Simulation summary

HfO2 (P3_121, no. 152) / PET-MAD-S 1.6 (machine-learned potential) / V/N 21.6 Å3/atom; vs experimental value: HfO2 (P21/c): volume = 11.53 Å³/atom (diffraction)
HfSnS4 (R-3m) / PBEsol / V/N 21.2 Å3/atom
zinc-blende AlP (F-43m) / PET-MAD-S 1.6+D3(BJ) (machine-learned potential) / V/N 20.2 Å3/atom
hexagonal diamond Si (P6_3/mmc, no. 194), +2.4% uniaxial deformation along [1-100] / SCC-DFTB (tight binding) / V/N 20.6 Å3/atom; vs experimental value: unstrained Si (Fd-3m): volume = 20.02 Å³/atom (298 K, diffraction)
LaPd5 (P6/mmm, no. 191) / vdW-DF-C09 / V/N 17.9 Å3/atom; vs experimental value: volume = 17.97 Å³/atom (diffraction)
CoFe (I4_1/amd, no. 141) / PET-OMat-S (machine-learned potential) / V/N 11.4 Å3/atom; vs experimental value: CoFe (Pm-3m): volume = 11.66 Å³/atom (diffraction)
InGaNAs (R3m), +2% uniaxial strain along [0001] / SevenNet-l3i5 (machine-learned potential) / V/N 19.8 Å3/atom
Ni5Cu3Al4 (P3m1), at 20 GPa / MACE-MPA-0 (machine-learned potential) / V/N 10.8 Å3/atom
ZrSi2-type HfSi2 / MACE-MPA-0 (machine-learned potential) / V/N 16.1 Å3/atom; vs experimental value: volume = 16.23 Å³/atom (diffraction)
CoZrP2 (P4/nmm, no. 129) / r²SCAN / V/N 14.3 Å3/atom
ZrCl3 (P6_3/mcm, no. 193) / LDA / V/N 23.8 Å3/atom; vs experimental value: ZrCl3 (C2/m): volume = 40.84 Å³/atom (diffraction)
B2 RuTi (Pm-3m) / PBEsol / V/N 14.1 Å3/atom; vs experimental value: volume = 14.47 Å³/atom (diffraction)
Ruddlesden-Popper Sr2HfO4 (I4/mmm, no. 139) / PET-OMat-S (machine-learned potential) / V/N 15.5 Å3/atom
γ-Cu3Sn (Fm-3m), at 3 GPa / PET-OMat-S (machine-learned potential) / V/N 14.2 Å3/atom; vs experimental value: Cu3Sn (Cmcm) at ambient pressure: volume = 14.27 Å³/atom (293 K, diffraction)
K4HI3 (P4/mmm, no. 123) / PBEsol / V/N 39.8 Å3/atom
skippenite (Bi2Se2Te), -0.8% uniaxial deformation along [11-20] / PBE+D3(BJ) / V/N 29.7 Å3/atom; vs experimental value: unstrained Bi2Se2Te (R-3m): volume = 29.43 Å³/atom (diffraction)
Ba2ZrTiTe6 (P-3m1, no. 164) / PBEsol / V/N 31.6 Å3/atom
Sc2O2Se (I4/mmm), at 10 GPa / rev-vdW-DF2 / V/N 13.6 Å3/atom
Lu2Ge2O5 (P-3m1, no. 164), under 2 GPa / PBE / V/N 14.1 Å3/atom
TiSiO4 (Cmmm), -2.25% uniaxial strain along [100] / RPBE / V/N 9.5 Å3/atom
HfMoCN (P3m1, no. 156), ε_biax = -1.5% in the (0001) plane / PET-OMat-S (machine-learned potential) / V/N 10.7 Å3/atom
ordered Hf0.375Ti0.625Si (Pm, no. 6) / PBE / V/N 15.8 Å3/atom
Ga2NAs (P3m1, no. 156) / PET-MAD-S 1.6 (machine-learned potential) / V/N 16.6 Å3/atom
CdZn3S2Se2 (P3m1, no. 156), -2.4% uniaxial deformation along [1-100] / SevenNet-0+D3(BJ) (machine-learned potential) / V/N 22.2 Å3/atom